Calculated properties

GGA-PBEsol gives KIrS2 (P-3m1) a Hill-averaged shear modulus GH of 41.55 GPa, an E_Hill of 105.8 GPa, an elastic stiffness constant C11 of 165.6 GPa, an elastic stiffness constant C12 of 58.87 GPa and an elastic stiffness constant C13 of 39.03 GPa.
GGA-PBEsol gives Cu2SiTe4 (I-42m) a computed VBM–CBM gap of 0.00 eV.
Experimentally, MgZn2O3 (alloy, P63mc) has a band gap of 3.99 eV (film, optical transmission). GW (G0W0@PBEsol) gives MgZn2O3 (I-4m2) a computed VBM–CBM gap of 2.99 eV.
r2SCAN meta-GGA predicts that Cs2HfF4Br2 (C2/m) (+1% (001) biaxial strain) has a cell length a of 14.56 angstrom, a lattice parameter b of 6.479 angstrom, a length of lattice vector c of 5.465 angstrom, a mass per unit volume of 4.384 g/cm³, a mean distance to the closest neighbouring atom of 2.360 angstrom and a minimum first-shell distance around F of 1.973 angstrom.